Computed values

In the lab, unstrained Sc3CoC4 (Immm) shows a volume of 11.11 Å³/atom (293 K, diffraction). At the GGA-PBE level, Sc3CoC4 (Immm) (+2% biaxial strain in the (001) plane) shows a mean atomic volume of 11.4 Å^3/atom.
At the r2SCAN+rVV10 level, ordered TiSi0.5Ge0.5 (C2/m) (-3.6% biaxial strain in the (010) plane, other dimensions held) shows a density of states N(E) averaged over approximately EF ± 0.2 eV of 0.435 states/eV per atom.
According to GGA-PBE, Bi2SnMg (R3m) has a ΔEf of 0.01 eV per atom.
At the vdW-DF-cx level, Ti2PbSrO6 (P4/mmm) (-1% biaxial strain in the (001) plane) (remark: doubtful) shows a direction-averaged hole mass mh (harmonic mean) of 1.408 m0.
According to HSE06@PBE, NbTaO5 (Pm) (+2% biaxial strain in the (001) plane) has a theoretical band gap Eg of 3.39 eV.
At the MACE-MPA-0 (machine-learned potential) level, Al2Cs2SO3 (R-3m) (+1.5% biaxial strain in the (0001) plane, other dimensions held) shows a strain energy per atom of 5.574 meV per atom and an average in-plane stress (tensile positive) of 2.763 GPa.
According to GGA-PBEsol, Sn3Na (Pm-3m) (-2.4% uniaxial strain along [001]) has a mean atomic volume of 25.4 Å^3/atom.
According to HSE06@PBE, MoW2Te6 (P3m1) has a theoretical band gap Eg of 1.25 eV.
Experimentally, unstrained Sn3Y (Pm-3m) has a = 4.667 Å (experimental value quoted from Kawashima et al.). At the GGA-PBEsol level, AuCu3-type Sn3Y (-3.6% uniaxial strain along [111]) shows a cell length a of 4.629 Å, a ρ of 7.461 g cm⁻³, an average nearest-neighbour interatomic distance of 3.220 Å, a shortest bond length from Y to its first coordination sphere of 3.220 Å, a maximum distance from Y to its first-shell neighbors of 3.326 Å and a mean strain normal to the load axis of 1.244 %.
In the lab, In2S3 (tetragonal defect spinel, I41/amd) shows a highest zone-centre phonon of 367 cm⁻¹ (Raman scattering). According to DFT-LDA, In2S3 (R-3m) (remark: without LO-TO splitting) has an ω_max(Γ) of 294 cm^-1.
According to GGA-PBE, In5AlN6 (P3m1) (-1.5% biaxial strain in the (0001) plane) has a perpendicular strain ε⊥ along the (0001) normal of 1.019 %.
According to r2SCAN meta-GGA, CuCsBr3 (C2221) (-1.5% biaxial strain in the (010) plane) has a strain energy per atom of 1.455 meV per atom and an average in-plane stress (tensile positive) of -0.457 GPa.
At the GGA-PBEsol level, GaAlB2N4 (Amm2) (+2% uniaxial strain along [100]) (remark: doubtful) shows an electron effective mass of 0.67 m0.
At the SevenNet-l3i5 (machine-learned potential) level, WMoN2 (Pmc21) shows a bulk elastic modulus of 332 GPa.
At the GGA-PBEsol level, NiAs-type TiS (remark: without LO-TO splitting) shows an ω_max(Γ) of 362 cm^-1.
At the GGA-PBE level, Sn2Cu3Ag3 (Amm2) shows a maximum distance from Sn to its first-shell neighbors of 3.298 Å.
According to MS2, B5P3As2 (R3m) (remark: doubtful: it includes the strain energy of another functional's geometry) has a ΔEf of -0.35 eV per atom.
In the lab, VLaO3 (perovskite, Pnma) shows a = 7.842 Å (doubled cubic or pseudocubic cell, 8 ABX3 formulas, on the paper's own axes). At the GGA-PBE level, perovskite VLaO3 (Pnma) (spins ferromagnetic) shows a cell length a of 5.591 Å, a lattice constant b of 7.888 Å, a unit-cell edge length c of 5.546 Å, a ρ of 6.458 g cm⁻³ and an average nearest-neighbour interatomic distance of 2.092 Å.
At the GGA-PBE level, Ti2SrBaO6 (Fm-3m) (+1.6% uniaxial strain along [001]) shows a ρ of 5.425 g cm⁻³, an average nearest-neighbour interatomic distance of 2.157 Å, a shortest bond length from O to its first coordination sphere of 1.984 Å, a maximum distance from O to its first-shell neighbors of 2.024 Å and a mean strain normal to the load axis of -0.400 %.
At the r2SCAN meta-GGA level, Pb2ZrSnSe6 (Cm) (+1.5% shear strain between [100] and [010]) shows an average nearest-neighbour interatomic distance of 2.595 Å, a shortest bond length from Sn to its first coordination sphere of 2.479 Å and a maximum distance from Sn to its first-shell neighbors of 2.632 Å.
At the PET-OMAD-S (machine-learned potential) level, LiAsSe2 (P4/mmm) shows a ΔEf of -0.48 eV per atom.
At the PW91 level, α-Zr (P63/mmc) shows a density of states N(E) averaged over approximately EF ± 0.2 eV of 1.009 states/eV per atom, a Fermi-surface average of vF of 3.405 10⁵ m/s, a Drude plasma energy ħω_p averaged over directions of 4.160 eV, an ωp (basal plane) of 3.977 eV, a Drude ħω_p (c-axis component) of 4.505 eV and a (ρλ)_avg over directions of 12.49 10⁻¹⁶ Ω m².
At the PBE+D3(BJ) level, HfTeSe (P-3m1) (+0.75% shear strain between [1-100] and [11-20]) shows an average nearest-neighbour interatomic distance of 2.765 Å, a shortest bond length from Se to its first coordination sphere of 2.675 Å and a maximum distance from Se to its first-shell neighbors of 2.688 Å.
As measured, Al0.25Ga0.75N (alloy, amorphous) has an optical gap of 4.1 eV (film, from transmission cutoff near 300 nm, UV-visible transmission). According to GGA-PBE, AlGa3N4 (P3m1) (-2.25% uniaxial strain along [11-20], other dimensions held) has a theoretical band gap Eg of 2.48 eV.